PET-OMat-S (machine-learned potential) run on B6N5P (R3) finished: frequency of the lowest Γ-point optical mode (negative values denote imaginary frequencies) = 368.8 cm^-1
PET-OMat-S (machine-learned potential) run on CoGe2TeO6 (Fm-3m) finished: frequency of the lowest Γ-point optical mode (negative values denote imaginary frequencies) = -251.8 cm^-1
DFT-LDA run on Y3Ga2Al3N8 (Pm) finished: effective mass of electrons = 0.25 m_0
r2SCAN+D3(BJ) run on GaS (P-6m2), +1.5% biaxial strain in the (0001) plane finished: strain energy = 4.312 meV atom⁻¹, mean in-plane normal stress in the tension-positive convention = 2.144 GPa
rigid-ion Morse (force field) run on wurtzite MgO (P63mc), +3% biaxial strain in the (11-20) plane finished: volume per atom = 12.4 Å³ per atom; vs experiment: unstrained MgO (Fm-3m): volume = 9.28 Å³/atom (77 K, diffraction)
r2SCAN meta-GGA run on Ba2Mg2MnF10 (C2/m) finished: largest local magnetic moment (spin contribution) = 4.620 μB
HSE06@PBE run on CaZnSeTe (R3m) finished: calculated band-gap energy = 1.37 eV
SevenNet-0 (machine-learned potential) run on Ru5Cu3 (Im-3m), at 4 GPa finished: volume per atom = 13.0 Å³ per atom